Calculated properties

- Ta10PdPt (C2/m): rSCAN electronic DOS in a window of about ±0.4 eV centered on the Fermi energy 0.829 states/eV per atom
- YPd3Au2 (Cmmm): r2SCAN electronic DOS in a window of about ±0.4 eV centered on the Fermi energy 0.473 states/eV per atom, highest Γ-point phonon frequency of the simulation cell 266.0 cm-1
- ScRh3B2 (P6/mmm): r2SCAN-L electronic DOS in a window of about ±0.4 eV centered on the Fermi energy 0.437 states/eV per atom
- Mn3ZnC (Pm-3m): HSE06 electronic DOS in a window of about ±0.4 eV centered on the Fermi energy 0.169 states/eV per atom, spin polarisation in the vicinity of the Fermi level 12.42 %, largest atomic spin magnetic moment 3.662 μB; vs measured: ordered moment 1.3 μB (powder, for Mn, 295 K, neutron diffraction)
- W2TiMoTe8 (P-6m2), +1.5% uniaxial deformation along [11-20], cell otherwise fixed: r2SCAN+rVV10 electronic DOS in a window of about ±0.4 eV centered on the Fermi energy 0.217 states/eV per atom, E_strain 2.046 meV atom⁻¹, uniaxial stress (tension positive) 1.690 GPa
- Ir4Pd2InGa5 (I4/mmm): AM05 electronic DOS in a window of about ±0.4 eV centered on the Fermi energy 0.288 states/eV per atom
- AgBSe2 (C2/m): r2SCAN+SOC electronic DOS in a window of about ±0.4 eV centered on the Fermi energy 0.290 states/eV per atom
- Ge2Nb4GaSiSb4 (I-42m): HSE06 electronic DOS in a window of about ±0.4 eV centered on the Fermi energy 0.209 states/eV per atom, highest Γ-point phonon frequency of the simulation cell 327.7 cm-1, excess enthalpy over a mechanical mixture of P-4m2 GeNb2SiSb2 and P-4m2 GeNb2GaSb2 -10.18 meV atom⁻¹